compound & space group & case & method & remark & maximum zone-center phonon frequency (no LO-TO splitting) [cm-1] & expt. \\
\hline
rutile SnO2 & P42/mnm & +2% biaxial strain in the (001) plane, other dimensions held & DFT (PBEsol) & without LO-TO splitting & 689 & unstrained SnO2 (rutile, P42/mnm): highest zone-centre phonon = 777 cm⁻¹ (single crystal, B2g mode) \\
GeSiO4 & Cmmm & +0.75% biaxial strain in the (001) plane & rigid-ion Morse (force field) & without LO-TO splitting & 991 & - \\
antifluorite Rb2S & Fm-3m & - & PET-MAD-S 1.6 (machine-learned potential) & without LO-TO splitting & 147 & - \\
bromargyrite (AgBr) & - & -1% biaxial strain parallel to (111) & DFT (PBEsol) & without LO-TO splitting & 93 & unstrained AgBr (Fm-3m): highest zone-centre phonon = 85 cm⁻¹ (25 K, far-infrared reflection) \\
Li$_{2}$OsSe$_{6}$Ta & R3, No. 146 & - & MACE-MPA-0 (machine-learned potential) & without LO-TO splitting & 309 & - \\
Ta2ZnSn & Pmmm & +0.8% biaxial strain in the (001) plane & DFT (PBE) & without LO-TO splitting & 186 & - \\
Ag$_{3}$Ni & I4/mmm, No. 139 & - & DFT (PBE) & without LO-TO splitting & 186 & - \\
Au2S & Pn-3m & - & AM05 & without LO-TO splitting & 403 & - \\
perovskite KMgF3 & Pm-3m & +3% biaxial strain in the (001) plane & DFT (PBEsol) & without LO-TO splitting & 516 & unstrained KMgF3 (Pm-3m): highest zone-centre phonon = 456.7 cm⁻¹ (single crystal, infrared reflectivity at room temperature) \\
Mg3P2 & Pn-3m & +1.5% biaxial strain in the (111) plane & SevenNet-0 (machine-learned potential) & without LO-TO splitting & 317 & - \\
CoNiSi2P2 & R3m & - & MACE-MPA-0 (machine-learned potential) & without LO-TO splitting & 306 & - \\
BaPbPt & P$\bar{6}$m2, No. 187 & - & DFT (PBEsol) & without LO-TO splitting & 132 & - \\
CoCu & P$\bar{6}$m2, No. 187 & - & MEAM (force field) & without LO-TO splitting & 230 & - \\
BrI$_{3}$Pb$_{2}$ & P3m1, No. 156 & - & BLYP+D3 & without LO-TO splitting & 126 & - \\
AuNi$_{7}$ & P4/mmm, No. 123 & - & SevenNet-l3i5 (machine-learned potential) & without LO-TO splitting & 256 & - \\
Ba6GaN5 & P63/mcm & - & MACE-MPA-0 (machine-learned potential) & without LO-TO splitting & 493 & - \\
SrGa2P2 & P63/mmc & - & DFT (PBE) & without LO-TO splitting & 303 & - \\
rock-salt LaSb & - & - & DFT (PBEsol) & without LO-TO splitting & 126 & - \\
zinc-blende ZnS & F-43m & - & SCAN & doubtful; without LO-TO splitting & 258 & highest zone-centre phonon = 276.9 cm⁻¹ (inelastic neutron scattering at room temperature) \\
Cr$_{2}$K$_{3}$LiO$_{8}$ & P$\bar{3}$m1, No. 164 & - & MACE-MPA-0 (machine-learned potential) & without LO-TO splitting & 964 & - \\
MoSSe & P-3m1 & +4.5% uniaxial strain along [0001] & PBE+D3(BJ) & without LO-TO splitting & 437 & MoSSe (P3m1): highest zone-centre phonon = 442 cm⁻¹ (film, 1 layer, 10 K, Raman) \\
Nb$_{2}$O$_{9}$Pb$_{3}$Zr & Cmmm, No. 65 & - & SevenNet-0 (machine-learned potential) & without LO-TO splitting & 609 & - \\
wurtzite ZnO & P63mc & at 10 GPa & DFT (PBE) & without LO-TO splitting & 558 & ZnO (P63mc) at ambient pressure: highest zone-centre phonon = 551.7 cm⁻¹ (single crystal, 10 K, inelastic neutron scattering) \\
BaSr2Hf3O9 & P-3m1 & - & DFT (PBEsol) & without LO-TO splitting & 826 & - \\